First-principles data

RbBiO2 in C2/c
functional: r2SCAN+D3(BJ)
E_form: -1.50 eV per atom

rock-salt AlN
functional: r²SCAN
remark: doubtful: it includes the strain energy of another functional's geometry
E_form: -1.52 eV per atom
experimental value: AlN (wurtzite, P63mc): formation enthalpy -318.4 kJ/mol (300 K)

tetragonal MgF2
functional: r2SCAN+D3(BJ)
remark: doubtful: it includes the strain energy of another functional's geometry
E_form: -3.90 eV per atom
experimental value: formation enthalpy -1123.4 kJ/mol, or -3.8811 eV/atom (298 K)

Sb4Se3Te3 in Pm
functional: PBE+D3(BJ)
E_form: -0.18 eV per atom

RhPt in R-3m
functional: PBEsol
E_form: 0.00 eV per atom

Bi2ZnTe4 in No. 166
functional: MACE-MPA-0 (machine-learned potential)
remark: doubtful: it includes the strain energy of another functional's geometry
E_form: -0.25 eV per atom

Ti2CN in No. 166
functional: vdW-DF
remark: doubtful: it includes the strain energy of another functional's geometry
E_form: -1.50 eV per atom

NbWSe4 in Cm, sheet, 1 layer
functional: PBE+D3(BJ)
E_form: -0.57 eV per atom

α-SnSe in Pnma
functional: PET-OMat-S (machine-learned potential)
remark: doubtful: it includes the strain energy of another functional's geometry
E_form: -0.44 eV per atom
experimental value: formation enthalpy -91 kJ/mol, or -0.47 eV/atom (298 K, thermochemical tables)

Ga2Al3As2Sb2P in Cm
functional: PET-OMAD-S (machine-learned potential)
E_form: -0.26 eV per atom

ordered AlP0.2As0.8 in No. 44
functional: PET-OMat-S (machine-learned potential)
E_form: -0.51 eV per atom

SnTiCa2O6 in No. 123
functional: PBEsol
remark: doubtful: it includes the strain energy of another functional's geometry
E_form: -2.65 eV per atom

ordered InSb0.75As0.25 in No. 215
functional: r²SCAN
remark: doubtful: it includes the strain energy of another functional's geometry
E_form: -0.27 eV per atom

Ir3Co7 in P3m1
functional: PBEsol
E_form: 0.09 eV per atom

BiSbSeTe2 in No. 160
functional: r2SCAN+rVV10
remark: doubtful: it includes the strain energy of another functional's geometry
E_form: -0.23 eV per atom

Y6Sc4InGaN12 in C2/m
functional: MACE-MPA-0+D3(BJ) (machine-learned potential)
E_form: -1.55 eV per atom